{"compound": "cadmium chloride (CdCl2)", "space_group": "No. 166", "method": "BLYP", "remark": "it relaxed far from the starting structure", "calculated lowest direct bandgap [eV]": 3.60, "measured": "band gap = 6.4 eV (single crystal, near-normal-incidence reflectance)"}
{"compound": "ilmenite-type nickel(II) titanate", "system": "at the r2SCAN+U geometry", "method": "G0W0 from HSE06", "calculated lowest direct bandgap [eV]": 4.94}